CaCuIn<sub>4</sub> [P2<sub>1</sub>/m], neutral missing Cu atom (v<sub>Cu</sub>), supercell size: 24 atoms by optB88-vdW => DOS near E<sub>F</sub> (about ±0.4 eV) 0.342 states/eV per atom
Mn<sub>3</sub>Ge [Pm-3m] by r2SCAN => DOS near E<sub>F</sub> (about ±0.4 eV) 0.742 states/eV per atom, spin polarization around the Fermi energy -33.91 %, largest local magnetic moment (spin contribution) 3.253 μ_B; vs observed: Mn3Ge (P63/mmc): ordered moment = 2.5 μB (for Mn, roughly, at 100 K, by neutron diffraction, on a powder)